Computed values

With r²SCAN+U, we obtain for NaCa3Mn4HSi8O23 [P1] a V/N of 11.6 Å^3/atom.
With r2SCAN, we obtain for Al₂PdRu [Pmma, No. 51] a V/N of 13.6 Å^3/atom.
Calculations on ThMg2 [Fd-3m] with r2SCAN yield a V/N of 26.1 Å^3/atom. Experiment gives it a volume of 26.23 Å³/atom (diffraction).
With HSE06+D3, we obtain for h-BN [P63/mmc] a V/N of 8.8 Å^3/atom. Experimentally, BN (P63/mmc) has a volume of 9.04 Å³/atom (diffraction).
Calculations on HfPt₂ [I4/mmm, No. 139] with r2SCAN yield a V/N of 17.2 Å^3/atom.
With HSE06, we obtain for Th3P4-type titanium(IV) nitride a V/N of 9.0 Å^3/atom.
With r²SCAN+U, we obtain for CuFeO₃ [Pnma, No. 62] a V/N of 10.4 Å^3/atom.
Calculations on beta-molybdenum diboride [R-3m, No. 166] with r2SCAN yield a V/N of 9.1 Å^3/atom. Measurements on MoB2 (P6/mmm) find a volume of 8.14 Å³/atom (diffraction).
With r2SCAN, we obtain for AgO₈ScSe₂ [C2/m, No. 12] a V/N of 14.7 Å^3/atom.
With r²SCAN+rVV10, we obtain for Ca₄I₁₂LiNaRb₂ [C2/m, No. 12] a V/N of 42.6 Å^3/atom.
Calculations on N₁₆Ti₁₃ [I-43m, No. 217] with r2SCAN yield a V/N of 10.2 Å^3/atom.
Calculations on Ag₂RbSSe₃V [C2, No. 5] with r2SCAN yield a V/N of 27.5 Å^3/atom.
With r²SCAN+rVV10, we obtain for Cu₆Se₈SiW [F-43m, No. 216] a V/N of 20.9 Å^3/atom.
Calculations on Y2PdGe6 [C2/m] with r2SCAN yield a V/N of 19.9 Å^3/atom.
With r2SCAN, we obtain for CuNa₅P₂ [P6₃/mmc, No. 194] a V/N of 22.1 Å^3/atom.
With r²SCAN+rVV10, we obtain for indium(III) selenide [Fddd, No. 70] a V/N of 25.9 Å^3/atom. Experiment gives In2Se3 (R-3m) a volume of 27.85 Å³/atom (diffraction).